| compound | space group | case | method | remark | atomic volume [Å³/atom] | experimental value |
|---|---|---|---|---|---|---|
| Zr2N | I4_1/amd | +3% equibiaxial strain in (001) | PET-OMat-S (machine-learned potential) | - | 17.1 | - |
| RuAgBi2O6 | R3 | - | DFT-r2SCAN | doubtful | 14.0 | - |
| Au2Al2SSe3 | C2 | - | SevenNet-l3i5+D3(BJ) (machine-learned potential) | - | 22.5 | - |
| BaCaSb2N2 | P-4m2 | - | DFT (LDA) | - | 20.7 | - |
| Mg2NH | R-3m | - | vdW-DF | - | 13.7 | - |
| Ag8In | I4/mmm | - | DFT-r2SCAN | - | 17.8 | - |
| TaNb2RuN4 | Pmm2 | - | DFT-HSE06 | - | 10.5 | - |
| Zr4CN3 | Pm | - | DFT-HSE06 | - | 13.7 | - |
| MgPbC4N4S4 | I-4 | - | DFT-PBEsol | - | 19.6 | - |
| cubic BaFeO3 | Pm-3m | - | DFT-r2SCAN | - | 12.2 | BaFeO3 (R3m): volume 13.08 Å³/atom (293 K, diffraction) |
| BiScSeTe2 | R-3m | - | r2SCAN+rVV10 | - | 30.6 | - |
| Ba2AuP | R-3m | - | PET-OMAD-S (machine-learned potential) | - | 34.9 | - |
| NaCd2InSe2S2 | Fmm2 | - | r2SCAN+D4 | - | 27.4 | - |
| MoW2Co | Ama2 | - | DFT-r2SCAN | - | 14.6 | - |
| omega-phase columbium | - | - | DFT-HSE06 | - | 18.2 | Nb (Im-3m): volume 18.07 Å³/atom (diffraction) |
| SrFe2O6 | P-31m | - | DFT-HSE06 | not the ground state | 12.4 | - |
| MgHg3Se2Te2 | Cmm2 | - | DFT-PBEsol | - | 31.0 | - |
| ZrNb5 | Cmmm | - | DFT-r2SCAN | - | 18.7 | - |
| Hf3S3SeTe2 | P31m | - | rVV10 | - | 26.3 | - |
| Cd6S3Se2Te | C2/m | - | DFT-PBEsol | - | 21.8 | - |
| TaV3Rh4 | I4/mmm | - | DFT-r2SCAN | - | 14.0 | - |
| Sn3Si2 | Imm2 | - | DFT-PBEsol | - | 28.3 | - |
| AgCuFe2O4 | P-6m2 | - | DFT-PBEsol | - | 10.2 | - |
| Ta2VCN2 | Pm | - | r2SCAN+SOC | - | 10.9 | - |